[PBEsol] Co2Pt3PdSi3 in Amm2, +1.5% uniaxial strain along [100]: lattice constant a = 3.534 Å, b = 10.98 Å, unit-cell parameter c = 6.246 Å, ρ_calc = 12.25 g/cm3, mean NN distance = 2.372 Å, shortest Pd–neighbor distance in the first coordination shell = 2.348 Å
[PBE] antiperovskite Cr3GaN, +3% uniaxial strain along [111]: lattice constant a = 3.836 Å, ρ_calc = 7.058 g/cm3, mean NN distance = 2.070 Å, shortest Cr–neighbor distance in the first coordination shell = 1.918 Å, maximum first-shell Cr–neighbour separation r_max = 1.918 Å, avg. transverse strain ε_T = -0.970 %; vs observed: unstrained Cr3GaN (perovskite, Pm-3m): a = 3.876 Å
[PBE] α-quartz SiO2 in P3221: lattice constant a = 5.029 Å, unit-cell parameter c = 5.518 Å, ρ_calc = 2.477 g/cm3, mean NN distance = 1.625 Å, shortest Si–neighbor distance in the first coordination shell = 1.625 Å, maximum first-shell Si–neighbour separation r_max = 1.628 Å; vs observed: a = 4.913, c = 5.405 Å (α-quartz), density 2.65 g/cm³ (β-quartz (low-temperature, trigonal), 298 K)
[PBE+D3(BJ)] Ga4TeSe2S in R3m, +4.5% biaxial strain in the (0001) plane: lattice constant a = 3.986 Å, unit-cell parameter c = 45.97 Å, ρ_calc = 4.699 g/cm3, mean NN distance = 2.502 Å, shortest Ga–neighbor distance in the first coordination shell = 2.445 Å, maximum first-shell Ga–neighbour separation r_max = 2.649 Å
[r2SCAN] Cs3LuBr6 in Fm-3m, at 1 GPa: lattice constant a = 11.97 Å, ρ_calc = 4.078 g/cm3, mean NN distance = 3.070 Å, shortest Lu–neighbor distance in the first coordination shell = 2.706 Å, maximum first-shell Lu–neighbour separation r_max = 2.706 Å, volumetric change = -5.940 %
[PBE+D3(BJ)] Se in P3_121, +1% uniaxial strain along [0001]: lattice constant a = 4.018 Å, unit-cell parameter c = 5.185 Å, ρ_calc = 5.428 g/cm3, mean NN distance = 2.450 Å, shortest Se–neighbor distance in the first coordination shell = 2.450 Å, maximum first-shell Se–neighbour separation r_max = 2.450 Å; vs observed: unstrained Se (grey, P3121): density 4810 kg/m³; unstrained Se (trigonal A8, P3121): a = 4.364, c = 4.959 Å (298 K)
[PBE+U] CuCoF5 in Pnma: lattice constant a = 6.201 Å, b = 7.541 Å, unit-cell parameter c = 7.892 Å
[PBE] ferruccite (NaBF4): lattice constant a = 6.975 Å, unit-cell parameter c = 6.959 Å, ρ_calc = 2.363 g/cm3, mean NN distance = 1.573 Å; vs observed: a = 6.842, b = 6.272, c = 6.795 Å (293 K, synchrotron powder XRD, on the paper's own axes), density 2.47 g/cm³ (orthorhombic, 293 K)